Calculated properties

DFT-LDA predicts that Co₆N (P-31m, trigonal) has a formation enthalpy of -0.1 eV per atom.
r2SCAN+rVV10 gives CdMg3S3Se (R3m) a cell volume per atom of 24 Å3/atom.
DFT (PBEsol) gives In₂Cu₃Zr₂ (R-3m, rhombohedral) a cell volume per atom of 18 Å3/atom.
MS-PBEl gives AlCuY₂ (Fm-3m, cubic) a calculated energy gap of 0.0 eV.
DFT (PBEsol) predicts that MgGaIrCa (R3m, rhombohedral) has a calculated energy gap of 0.0 eV.
Stillinger-Weber (force field) gives Zn₃HgSeTe₃ (Pmm2, orthorhombic) a cell volume per atom of 28 Å3/atom.
r2SCAN meta-GGA gives Ge3Sn6C (R3m) (at 6 GPa) a calculated energy gap of 0.0 eV.
DFT (PBEsol) gives Zr₃HfSc (Cm, monoclinic) a formation enthalpy of 0.0 eV per atom.
r2SCAN+D3(BJ) predicts that orthorhombic SiSe₂ has a length of lattice vector a of 5.949 Å, a c of 5.840 Å, a mass density of 3.682 g/cm³, a mean distance to the closest neighbouring atom of 2.281 Å, a shortest Si–neighbor distance in the first coordination shell of 2.281 Å and a largest Si–ligand distance in the first coordination shell of 2.281 Å. In the lab, it shows a = 6.003 Å (quoted from Pearson's Handbook, on the paper's own axes) and a density of 3.65 g/cm³.
optB88-vdW predicts that tetragonal perovskite NbKO₃ (-4.5% uniaxial deformation along [001], cell otherwise fixed) has a softest optical mode frequency at q = 0 (negative if unstable) of -195.9 1/cm.
PBEsol0 gives rock-salt CaO (Fm-3m) (+2% biaxial strain in the (110) plane) a calculated energy gap of 5.9 eV. In the lab, unstrained CaO (rocksalt, Fm-3m) shows a band gap of 6.9 eV.
DFT (PBEsol) gives PdBaO₃ (P6₃mc, hexagonal) a bulk elastic modulus of 70 GPa.
DFT (PBEsol) gives Ta₂ZrC (P6₃/mmc, hexagonal) (lattice parameters set to ZrW₂C values) a mean density of states in a window of roughly ±0.2 eV centred on E_F of 0.860 states/eV per atom.
PBEsol+DMFT gives AuCoS2 (P63/mmc) a maximum long-time d-shell magnetic moment in the paramagnetic phase of 0.020 μ_B and a highest instantaneous on-site magnetic moment of the d electrons of 1.270 μ_B.
r2SCAN+D3(BJ) predicts that CdLi₂I₄ (Cmmm, orthorhombic) has a softest optical mode frequency at q = 0 (negative if unstable) of 48.98 1/cm, a direction-averaged optical dielectric constant of 4.307 and a mean long-wavelength refractive index of 2.075.
r2SCAN meta-GGA predicts that OsRbCsO₂F₄ (Cm, monoclinic) (remark: without LO-TO splitting) has a maximum zone-center phonon frequency (no LO-TO splitting) of 951 1/cm.